First-principles data

r2SCAN+rVV10 run on NbSnPtS6 [P3m1, No. 156], external pressure of 1 GPa finished: calculated bandgap energy = 0.0 eV
r²SCAN run on TlFeCl6 [R-3, No. 148], UUD spin structure finished: calculated bandgap energy = 1.1 eV
HSE run on SrCdF4 [Cmcm] finished: calculated bandgap energy = 5.6 eV
TPSS run on NaP3O8 [C2/m, No. 12] finished: calculated bandgap energy = 4.7 eV
vdW-DF-cx run on Zr2HfS2Se4 [P3m1, No. 156], ε_biax = -0.75% in the (0001) plane finished: calculated bandgap energy = 0.2 eV
TASK run on SnGe4C7 [P3m1] finished: calculated bandgap energy = 0.0 eV
r²SCAN run on IrN2 [P21/c, No. 14], ε_biax = -2.25% in the (100) plane finished: calculated bandgap energy = 0.4 eV
DD-r2SCANH run on rock-salt TlCl [Fm-3m] finished: calculated bandgap energy = 3.6 eV [lab value: TlCl (CsCl structure, Pm-3m): band gap 3.25 eV (4.2 K, indirect, X6+ to R6-)]
GW (G0W0 from r2SCAN) run on Sr3GeO [Pnma, No. 62], -1.2% strain applied along the [010] axis (remark: doubtful: the k-mesh, or the interpolation on it, may be too coarse) finished: calculated bandgap energy = 0.9 eV
GGA-PBEsol run on Cr4PtPdNi2 [Cmmm, No. 65], external pressure of 10 GPa finished: calculated bandgap energy = 0.0 eV
SCAN run on Ru, strained +3.38% in shear between [1-100] and [0001] finished: calculated bandgap energy = 0.0 eV [lab value: unstrained Ru (hexagonal, P63/mmc): band gap 0 eV (a metal, no gap)]
GGA-PBEsol run on PbSn2ZnTe4 [P4mm, No. 99], external pressure of 8 GPa finished: calculated bandgap energy = 0.0 eV
r²SCAN run on Co4CuAl5 [P4/mmm, No. 123] finished: calculated bandgap energy = 0.0 eV
PBEsol+D3(BJ) run on ZnCdHg4S2Se4 [Cm, No. 8], ε_biax = +4.5% in the (100) plane finished: calculated bandgap energy = 0.0 eV
r²SCAN run on HgSnSTe [I-4m2, No. 119] finished: calculated bandgap energy = 0.0 eV
B3PW91 run on LaTaN2O [Fmmm, No. 69] finished: calculated bandgap energy = 2.0 eV [lab value: LaTaN2O (alloy, C2/m): band gap 1.9 eV (optical measurement)]
HSEsol run on Na2ZrSeO6 [R-3, No. 148], with the lattice vectors of Na2ZrTeO6 finished: calculated bandgap energy = 2.7 eV
GW (G0W0 from PBEsol) run on ordered Ta1.5Nb0.5O5 [P1, No. 1] finished: calculated bandgap energy = 4.4 eV
vdW-DF-C09 run on C10HgMn2O10 [P-1] finished: calculated bandgap energy = 3.0 eV
SCAN run on Pb3SnTi2O9 [P4/mmm, No. 123], external pressure of 1.5 GPa finished: calculated bandgap energy = 2.2 eV
r²SCAN run on rhombohedral KNbO3 [R3m] finished: calculated bandgap energy = 2.7 eV
r²SCAN run on Ca2Nb2O7 [C2/m, No. 12] finished: calculated bandgap energy = 4.6 eV [lab value: Ca2Nb2O7 (phase not stated): band gap 4.3 eV (powder)]
GGA-PBEsol run on Ag4ZrTe4 [I-42m, No. 121] finished: calculated bandgap energy = 1.5 eV
HSE run on Ca4ZnO5 [I4, No. 79], ε_biax = +1.5% in the (001) plane finished: calculated bandgap energy = 4.6 eV